Computed values

Formula	Symmetry	Case	Method	Remark	Maximum zone-center phonon frequency (no LO-TO splitting) [cm^-1]	measured
Ni2SSe	P-6m2	-	DFT-PBEsol	without LO-TO splitting	244	-
tetragonal Al2Cu3Ni3	P-4m2	-	EAM (force field)	without LO-TO splitting	310	-
rhombohedral MnSiO3	R-3	-	rigid-ion Morse (force field)	without LO-TO splitting	903	-
hexagonal WS2	P63/mmc	-	DFT (LDA)	without LO-TO splitting	445	highest zone-centre phonon 438 cm⁻¹ (at 300 K, by infrared reflectance, on a pressed pellet)
tetragonal ZrO2	-	under biaxial strain of -1.5% in the (001) plane	DFT-PBE	without LO-TO splitting	651	unstrained ZrO2 (tetragonal, P42/nmc): highest zone-centre phonon 648 cm⁻¹ (powder, Raman spectroscopy)
trigonal SnTiSe4	P3m1	-	DFT (LDA)	without LO-TO splitting	275	-
hexagonal Ni2Th	P6/mmm	using the ThCu2 cell parameters	MACE-MPA-0 (machine-learned potential)	without LO-TO splitting	121	-
orthorhombic B4P2AsSb	Pmm2	under uniaxial strain of +2% in the [001] direction, other dimensions fixed	DFT-PBEsol	without LO-TO splitting	717	-
rock-salt SnTe	Fm-3m	-	DFT-PBEsol	without LO-TO splitting	37	zone-centre TO phonon 3.2 meV (rock salt, 4 K)
monoclinic ordered Sc0.75Al0.25N	C2/m	-2.4% (001) biaxial strain, out-of-plane dimension fixed	DFT-r2SCAN	without LO-TO splitting	722	-
Ti2PtZn	P4/mmm	-	MACE-MPA-0 (machine-learned potential)	without LO-TO splitting	223	-
rhombohedral ordered AlAs0.5Sb0.5	R3m	-	DFT (LDA)	without LO-TO splitting	364	-